AM05 gives monoclinic Pt₃Sn₄ (C2/m, No. 12) a calculated band gap of 0.00 eV.
Experiment gives N2 (Pa-3) an optical gap of 8.5 eV (film, 6 K, VUV absorption). HSE06+D3 gives N (P63/mmc) (remark: doubtful: two programs disagree under rev-vdW-DF2) a calculated band gap of 9.24 eV.
r2SCAN+D4 predicts that tetragonal Al₂SSe₂ (I4₁md, No. 109) has a calculated band gap of 3.14 eV.
DFT-LDA predicts that trigonal Cd₂MgO₈Zn₅ (P3m1, No. 156) has a calculated band gap of 0.27 eV.